r²SCAN predicts that the (110) surface of Mg2La3In (space group P4/mmm) (11.0 Å film) has a DOS within ~0.2 eV of EF of 1.048 states/eV per atom.

LDA gives RbFeS2 (space group C2/c) a DOS within ~0.2 eV of EF of 0.862 states/eV per atom, a spin polarisation in the vicinity of the Fermi level of -36.08 % and a maximum site-projected spin moment of 0.614 μ_B. Experimentally, it has an ordered moment of 1.8 μB (powder, for Fe, neutron diffraction).

HSE12s gives the (001) LaNiCu2 surface (space group P-1, #2) (thickness t = 18.0 Å) a DOS within ~0.2 eV of EF of 0.495 states/eV per atom.

GGA-PBEsol gives CaMgAu4In2 (space group R-3m, #166) a DOS within ~0.2 eV of EF of 0.301 states/eV per atom, a GH of 19.99 GPa, a Hill-averaged Young's modulus of 55.42 GPa, an elastic stiffness constant C11 of 138.2 GPa, an elastic stiffness constant C12 of 71.08 GPa and an elastic stiffness constant C13 of 65.12 GPa.

vdW-DF predicts that CaPtP (space group P-6m2, #187) has a DOS within ~0.2 eV of EF of 0.406 states/eV per atom and a Fermi velocity averaged over the Fermi surface of 6.800 10⁵ m/s.

SCAN+rVV10 gives a (110) film of CaYIr (about 7 Å thick, with La for the outermost Ca) a DOS within ~0.2 eV of EF of 1.101 states/eV per atom.

GGA-PBEsol gives the (100) SnTe5 surface (space group P2/m, #10) (thickness t = 11.0 Å) a DOS within ~0.2 eV of EF of 0.496 states/eV per atom.

r²SCAN gives the (11-20) IrCo2Pt surface (space group R-3m, #166) (thickness t = 7.9 Å) a DOS within ~0.2 eV of EF of 0.763 states/eV per atom, a spin polarisation in the vicinity of the Fermi level of -52.96 % and a maximum site-projected spin moment of 2.216 μ_B.

HSE predicts that the (11-20) surface of Sr3Ca5 (space group R-3m) (8.0 Å film) (remark: doubtful) has a DOS within ~0.2 eV of EF of 0.956 states/eV per atom.

SG4 predicts that a film with its surfaces parallel to the (001) planes of LaIr4Ge6 (ca. 9 Å thick, in the ordered crystal's own setting) has a DOS within ~0.2 eV of EF of 0.413 states/eV per atom.

GGA-PBEsol predicts that a film with its surfaces parallel to the (010) planes of Fe2CoPt3 (film thickness ca. 11 Å, Miller indices {110} in the underlying tetragonal lattice, Cu substitution at the outermost Fe positions) has a DOS within ~0.2 eV of EF of 0.876 states/eV per atom, a spin polarisation in the vicinity of the Fermi level of -54.30 % and a maximum site-projected spin moment of 3.074 μ_B.

LDA predicts that the (010) MgGa5 surface (space group C2/m, #12) (thickness t = 8.0 Å) has a DOS within ~0.2 eV of EF of 0.386 states/eV per atom.

mTASK predicts that BaAg2AlSe4 (space group I222, #23) has a DOS within ~0.2 eV of EF of 0.327 states/eV per atom.

HSE12s gives the (11-20) surface of ZrNbRuC (space group P-6m2) (6.2 Å film) a DOS within ~0.2 eV of EF of 0.445 states/eV per atom.

LDA predicts that the (100) surface of TiV5 (space group Cmmm) (4.3 Å film) has a DOS within ~0.2 eV of EF of 1.108 states/eV per atom.

r2SCAN+rVV10 predicts that the (11-20) Sr3Ni3Ga4 surface (space group R3m, #160) (thickness t = 15.4 Å) has a DOS within ~0.2 eV of EF of 0.572 states/eV per atom.

HSE gives Hf2Zr2NbN5 (space group I4mm) a DOS within ~0.2 eV of EF of 0.253 states/eV per atom.

r²SCAN gives V8Co (space group I4/mmm, #139) a DOS within ~0.2 eV of EF of 1.100 states/eV per atom.

HSE predicts that the (010) Mg2Y3Au3In surface (space group Amm2, #38) (thickness t = 6.5 Å) has a DOS within ~0.2 eV of EF of 0.806 states/eV per atom.

r²SCAN gives the (010) surface of Co6Ga5Ge (space group Cmmm) (6.0 Å film) a DOS within ~0.2 eV of EF of 0.547 states/eV per atom, a spin polarisation in the vicinity of the Fermi level of -14.70 % and a maximum site-projected spin moment of 0.836 μ_B.

LDA predicts that the (110) Ti4CuGa5 surface (space group P4/m, #83) (thickness t = 13.1 Å) has a DOS within ~0.2 eV of EF of 0.804 states/eV per atom.

LDA gives the (100) Y2Pt2Sn surface (space group P4/mbm, #127) (thickness t = 7.6 Å) a DOS within ~0.2 eV of EF of 0.630 states/eV per atom.

r2SCAN+SOC predicts that the (101) NbAu4 surface (space group I4/mmm, #139) (thickness t = 8.6 Å) has a DOS within ~0.2 eV of EF of 0.506 states/eV per atom.

HSE gives the (10-10) Sr2RuGa3 surface (space group P63/mmc, #194) (thickness t = 9.9 Å) a DOS within ~0.2 eV of EF of 0.446 states/eV per atom.